First-principles data

trigonal Pt-Co-Al compound Pt4CoAl3 [#156], at the lattice parameters of Rh4CoAl3
functional: DFT (PBEsol)
magnetic moment: 0.11 μB/atom

cubic barium lead tin oxide Ba2PbSnO6 [#225]
functional: DFT (PBE)
ρ_calc: 7.415 g/cm³
mean nearest-neighbour distance: 2.283 angstrom
a: 8.545 angstrom
mean bond length between the Pb site and its 6 nearest neighbours: 2.187 angstrom

tetragonal lithium hafnium tungsten oxide Li2HfWO6 [#83]
functional: PET-MAD-S 1.6 (machine-learned potential)
cell volume per atom: 11.5 Å3/atom

orthorhombic platinum germanide Pt3Ge2 [#63], ε_[010] = -1.2%, uniaxial
functional: DFT (PBE)
mean density of states in a window of roughly ±0.2 eV centred on EF: 0.395 states/eV per atom

rhombohedral Hf3CN [#148]
functional: DFT (PBEsol)
computed bandgap: 0.00 eV

NaLiAs2Se4 [Cm], -2% uniaxial strain along [010]
functional: DFT (PBEsol)
strain energy: 3.018 meV/atom
applied uniaxial stress (σ > 0 for tension): -2.127 GPa

rhombohedral calcium cyanamide (CaCN2) [#166], [0001]–[1-100] shear strain: +1.5%
functional: DFT (PBE)
static εr: 8.4

cubic barium lead titanium oxide BaPbTi2O6 [#225]
functional: DFT (PBEsol)
remark: doubtful
effective mass of electrons: 0.60 m0

marcasite-type OsAs2
functional: GW (G0W0 from PBE)
computed bandgap: 1.01 eV
measured: optical gap = 0.9 eV (300 K, direct)

Nb [Im-3m], -1.5% biaxial strain in the (001) plane
functional: EAM (force field)
cell volume per atom: 17.9 Å3/atom
measured: unstrained Nb (Im-3m): volume = 17.98 Å³/atom (diffraction)

hexagonal Na6SiS [#187]
functional: PET-OMat-S (machine-learned potential)
polycrystalline shear modulus in the Voigt-Reuss-Hill approximation: 4.15 GPa
isotropic Young's modulus in the Voigt–Reuss–Hill (VRH) scheme: 11.60 GPa
elastic tensor component C11: 26.62 GPa
elastic tensor component C12: 25.13 GPa
elastic tensor component C13: 7.23 GPa
elastic tensor component C33: 40.64 GPa

NaMgF3 [Cmcm], started as Cmc21
functional: PBEsol+D3
formation energy from the elements: -3.42 eV per atom
measured: NaMgF3 (Pnma): formation enthalpy = -1716 kJ/mol (298 K)

Bi2TiAlO6 [P4/mmm]
functional: optB88-vdW
mean density of states in a window of roughly ±0.2 eV centred on EF: 0.336 states/eV per atom

trigonal GeSi3C3Sn [#156]
functional: rev-vdW-DF2
mean density of states in a window of roughly ±0.4 eV centred on EF: 0.150 states/eV per atom

trigonal Au-Ag-Pd-Sn compound Au4AgPdSn6 [#156]
functional: PET-OMat-S (machine-learned potential)
remark: without LO-TO splitting
top zone-centre optical mode: 181 1/cm

tetragonal Nb-Ni-Zn compound NbNi2Zn [#123]
functional: rSCAN
computed bandgap: 0.00 eV

CdZnSi2O6 [R3]
functional: DFT (PBE)
effective mass of electrons: 0.31 m0

monoclinic BiSbSe3 [#8]
functional: PBE+D3(BJ)
ρ_calc: 7.038 g/cm³
mean nearest-neighbour distance: 2.724 angstrom
a: 14.65 angstrom
b-axis length: 4.001 angstrom
lattice parameter c: 9.163 angstrom
conventional-cell β: 93.99 °

orthorhombic strontium bismuth tantalum oxide Sr2BiTaO6 [#25]
functional: r2SCAN meta-GGA
effective mass of electrons: 2.56 m0

tetragonal ruthenium platinum nickel silicide RuPt2Ni3Si6 [#99]
functional: DFT (PBEsol)
magnetic moment: 0.04 μB/atom

ZrMoN2 [P-6m2]
functional: PET-OMat-S (machine-learned potential)
elastic tensor component C44: 119.3 GPa
ν_VRH: 0.308
isotropic aggregate VP: 7.176 km s⁻¹
isotropic aggregate VS: 3.778 km s⁻¹
Debye temperature from elastic constants: 566.5 K

orthorhombic ordered Al0.75In0.25Sb0.5As0.5 [#25]
functional: SevenNet-l3i5 (machine-learned potential)
formation energy from the elements: -0.26 eV per atom

rhombohedral ordered Si3.5Ge1.5C2 [#160], at 0.5 GPa
functional: DFT-LDA
cell volume per atom: 13.5 Å3/atom

hexagonal chromium diselenide (CrSe2) [#194], +2% biaxial (0001) strain at constant perpendicular cell length
functional: rev-vdW-DF2
lowest zone-center optical phonon frequency (negative if imaginary): 18.15 1/cm

Ga2Se2Te, free-standing 2D crystal
functional: DFT (PBEsol)
mean density of states in a window of roughly ±0.2 eV centred on EF: 0.296 states/eV per atom

orthorhombic ordered Sn0.5Si1.5GeC [#25], (001) plane strained biaxially by +0.8%
functional: DFT (PBEsol)
cell volume per atom: 16.5 Å3/atom

ordered Hf0.5Zr0.5Se2, free-standing 2D crystal, +1% in-plane biaxial strain
functional: HSE06@PBE
computed minimum vertical band gap: 1.385 eV

BiRuFe2O6 [R3]
functional: MACE-MPA-0 (machine-learned potential)
lowest zone-center optical phonon frequency (negative if imaginary): 101.2 1/cm

tetragonal CdLi2SiS4 [#82]
functional: MACE-MPA-0 (machine-learned potential)
polycrystalline shear modulus in the Voigt-Reuss-Hill approximation: 18.38 GPa
isotropic Young's modulus in the Voigt–Reuss–Hill (VRH) scheme: 47.66 GPa
elastic tensor component C11: 59.71 GPa
elastic tensor component C12: 25.79 GPa
elastic tensor component C13: 32.51 GPa
elastic tensor component C33: 50.80 GPa

rhombohedral indium gallium aluminum nitride In5GaAlN7 [#160]
functional: DFT (PBE)
lowest zone-center optical phonon frequency (negative if imaginary): 42.80 1/cm

HfTiGe2 [Pmn21]
functional: DFT (PBE)
ρ_calc: 8.866 g/cm³
mean nearest-neighbour distance: 2.644 angstrom
a: 3.861 angstrom
b-axis length: 6.847 angstrom
lattice parameter c: 5.265 angstrom
mean bond length between the Ge site and its 9 nearest neighbours: 2.735 angstrom

Cd4Se3Te [P3m1]
functional: PET-MAD-S 1.6 (machine-learned potential)
formation energy from the elements: -0.70 eV per atom